First-principles data

HSE06 run on Al₂Ge₂O₇ (space group C2/m), at 9 GPa finished: calculated direct band gap = 6.211 eV
r2SCAN+D3(BJ) run on C₃S₂ (space group Cmce) finished: calculated direct band gap = 2.081 eV
HSE06 run on NaBaCdSb (space group F4̄3m) finished: calculated direct band gap = 0.873 eV, GH = 10.15 GPa, E_VRH = 26.83 GPa, second-order elastic constant C11 = 43.21 GPa, second-order elastic constant C12 = 15.95 GPa, second-order elastic constant C44 = 8.33 GPa
HSE06 run on Sc₂Se₂Te (space group Immm), (001) in-plane biaxial strain of -0.5% finished: calculated direct band gap = 2.088 eV, hole effective mass mh* harmonically averaged over directions = 0.246 m_e, strain-induced change in total energy = 0.527 meV/atom, average in-plane stress (σxx + σyy)/2 (tensile > 0) = -0.629 GPa
PBEsol run on Y₃InS₆ (space group Cmc2₁) finished: calculated direct band gap = 2.002 eV
evGW@r2SCAN run on BaTi2O5 (space group Pnma), +1.5% biaxial strain in the (100) plane finished: calculated direct band gap = 5.762 eV
evGW0@PBEsol run on RhTeCl (space group C2/m) finished: calculated direct band gap = 1.308 eV [measured: band gap 0.7 eV (295 K, transmission EELS excitation onset)]
HSE06 run on anti-La2O3-type Mg₃N₂ finished: calculated direct band gap = 2.834 eV, hole effective mass mh* harmonically averaged over directions = 0.470 m_e [measured: Mg3N2 (Ia-3): band gap 2.8 eV]